DFT results

Crystal	Space group	Case	Theory	Result	measured
Al13Os4	C2/m, No. 12	-1.5% uniaxial deformation along [100]	DFT-PBE	longest distance from Al to its first shell of neighbours 3.328 Å; mean transverse strain 0.366 %	-
CaMnBi2	P4/nmm	-	HSE03	largest spin moment on one atom 4.251 μB	ordered moment = 3.68 μB (single crystal, for Mn, 50 K, single-crystal neutron diffraction)
alpha-quartz SiO2	P3121	-	DFT-r2SCAN	calculated smallest direct gap 6.511 eV	SiO2 (P42/mnm): optical gap = 8.75 eV (single crystal, 290 K, optical absorption threshold)
CaHf2O6Sr	I-42m, No. 121	-	DFT (LDA)	formation energy -3.7 eV per atom	-